Formula & Symmetry & Case & experiment & Method & Remark & Computed direct gap E$_g$,dir [eV] \\
\hline
Sr$_2$HfZrO$_6$ & I4/m, tetragonal & - & - & PBE+U & - & 3.803 \\
GeSi$_{15}$ & P3m1, trigonal & +3.6% shear, axes [0001] and [11$\bar{2}$0] & - & RPBE & - & 0.943 \\
In$_5$P$_4$As & R3m, rhombohedral & - & - & rSCAN & - & 0.493 \\
Sc2Ge2Te5 & P-3m1 & +0.8% biaxial strain in the (0001) plane & - & HSE & - & 1.061 \\
InGa$_5$N$_6$ & Cm, monoclinic & uniaxially strained by +2% along [001] & - & LDA & - & 1.288 \\
KNbO3 & Pm-3m & -1.6% uniaxial strain along [111] & - & GGA-PBE & - & 2.102 \\
MgGeN$_2$ & R3m, rhombohedral & -0.75% (0001) biaxial strain & MgGeN2 (Pna21): band gap = 4.28 eV (film, optical transmittance) & GGA-PBEsol & - & 0.271 \\
GeSi$_4$C$_5$ & Cm, monoclinic & +3% [010] uniaxial strain, lateral dimensions fixed & - & GLLB-SC & - & 3.128 \\
MoSSe & P3m1, trigonal & +1% (0001) biaxial strain & - & PBE+D3(BJ) & doubtful: the gap is so narrow that the bands may be crossed or inverted & 0.485 \\
Mg$_2$CdZn$_2$Te$_5$ & Imm2, orthorhombic & +1.5% biaxial strain in (010), no Poisson relaxation & - & PBE0+D3(BJ)-ATM & - & 2.770 \\
hexagonal diamond Si & P6$_3$/mmc, hexagonal & +4.5% (0001) biaxial strain & unstrained Si (phase not stated): smallest direct gap = 3.4 eV (4 K) & HSE & - & 0.860 \\
MoSeTe & - & two-dimensional (2D) nanosheet & - & HSE & - & 1.680 \\